KRbAu2(110) surface (space group Fm-3m), 11.6 Å thick layer | PBE+D3 | conduction band minimum below the vacuum level: 2.02 eV
CdCl2 (cadmium dichloride), Br_{Cl} center in a sheet, substitution level 1/24 | r2SCAN | ionization potential: 8.28 eV
SrH2 (strontium dihydride), (001) film, ~14 Å thick, outermost H replaced by Cl | PBEsol | ionization potential: 5.56 eV
Sc4InN5 (space group C2/m), (100) surface, 4.6 Å film | PBE | WF: 3.25 eV
FeCo2(11-20) surface (space group P-6m2), 4.9 Å thick layer | PBEsol | DOS within ~0.2 eV of E_F: 1.043 states/eV per atom | spin polarization near the Fermi level: -70.04 % | maximum local spin moment: 2.842 μ_B
WSSe (space group Cm), sheet, 1 layer | PBE (remark: doubtful) | ionization potential: 5.64 eV
CrCS (space group Pmn2_1) | SevenNet-l3i5 (machine-learned potential) (remark: doubtful: it relaxed to a cell whose proportions differ from the given one's by over 8%) | formation energy: 0.18 eV atom⁻¹
CdSnTe2(11-20) surface (space group R-3m), 8.9 Å thick layer | PBE | average nearest-neighbor distance: 2.859 angstrom | slab thickness between the outermost nuclei: 7.622 angstrom | minimum nearest-neighbour distance: 2.806 angstrom
HfZrSe2Te2 (space group P3m1), Ta_{Hf} center, substitution level 1/4 | PBEsol | DOS within ~0.4 eV of E_F: 0.313 states/eV per atom
HfTiS4 (space group Pc), Cl substituting for S (site 4 of 4), 1 in 16 | r2SCAN | ΔE_sub: -0.56 eV
WMoGe2Si2 (space group P4mm) | LAK | DOS within ~0.4 eV of E_F: 0.122 states/eV per atom
Cr2F5 (dichromium pentafluoride) (space group C2/c), Mn_{Cr} center (6-fold site), substitution level 1/8 | LDA | total spin moment per cell: 29 μ_B | maximum local spin moment: 3.866 μ_B
B2 FeCo (space group Pm-3m), (110) surface, 12.1 Å film | EAM (force field) | γ_surf: 1.75 J/m²
BiSbTe3 (space group R3m), sheet, 1-layer | LDA | conduction band minimum below the vacuum level: 4.51 eV
Nb4SiGe2Sn3 (space group Imm2) | MACE-MPA-0 (machine-learned potential) | formation energy: 0.03 eV atom⁻¹
NiAsSe (space group P2_13), P_{As} center, substitution level 1/8 | PBE | lattice constant a: 5.861 angstrom | doped-site bond distance d_avg, averaged over the 4 nearest neighbours: 2.344 angstrom | volumetric strain based on volume per atom: -0.937 %
Al5As3Sb2 (space group C2), Se_{Sb} center, substitution level 1/6 | PET-OMAD-S (machine-learned potential) | ΔE_sub: -0.97 eV
MgSnGeO5 (space group Amm2), N_{O} center (site 6 of 6), substitution level 1/30 | r²SCAN+D3(BJ) | calculated widest gap in the density of states around E_F: 2.006 eV | calculated ε(lowest unoccupied) − ε(highest occupied): 2.006 eV
Y2Si3N4O3 melilite, Ge_{Si} center (next to 4 N), substitution level 1/12 | PBEsol0 | calculated widest gap in the density of states around E_F: 4.688 eV | calculated ε(lowest unoccupied) − ε(highest occupied): 4.688 eV
HfWN2 (space group P-6m2) | r2SCAN | average volume per atom: 11.0 A^3/atom
Sn2S2SeTe (space group P3m1), Sb_{Te} center, -2% biaxial strain in the (0001) plane (indexed on the ordered cell), 1 in 4 | LDA | ΔE_sub: 0.23 eV
ScFeCl6 (space group R3), sheet, 1-layer | rev-vdW-DF2 | cleavage energy: 0.20 J/m²
TaP (tantalum monophosphide) (space group I4_1md) | HSE06+D3(BJ)-ATM | calculated E_g: 0.00 eV [expt.: band gap = 0 eV (metallic, no gap)]
rutile SnO2 (space group P42/mnm), neutral O interstitial, 24-atom cell | HSE06@PBE | calculated widest gap in the density of states around E_F: 2.751 eV | calculated ε(lowest unoccupied) − ε(highest occupied): 2.751 eV [expt.: undoped SnO2 (P42/mnm): band gap = 3.6 eV (300 K, optical)]